Computed values

| Compound | Symmetry | Method | Volume [Å³/atom] | measured |
|---|---|---|---|---|
| YLa<sub>3</sub>Si<sub>4</sub>O<sub>13</sub> | P-1, #2 | r²SCAN | 13.2 | - |
| BaNiO2 | I-42d | r2SCAN+U | 15.4 | BaNiO2 (Cmcm): volume = 15.66 Å³/atom (diffraction) |
| HgBaTe<sub>2</sub> | I4/mcm, #140 | r2SCAN+rVV10 | 33.0 | - |
| GaMg<sub>2</sub>AgS<sub>4</sub> | I-42m, #121 | r²SCAN | 22.1 | - |
| Cd3ZnO4 | R32 | r2SCAN+rVV10 | 18.2 | - |
| Ga<sub>4</sub>ZnBe<sub>3</sub>As<sub>4</sub>Te<sub>4</sub> | P222<sub>1</sub>, #17 | r²SCAN | 23.4 | - |
| LaYN2 | P4/nmm | r2SCAN+rVV10 | 16.6 | - |
| Hf<sub>2</sub>Sc<sub>20</sub>Ba<sub>4</sub>Cs<sub>2</sub>Ge<sub>6</sub>N<sub>17</sub> | I4/mmm, #139 | PBEsol | 17.2 | - |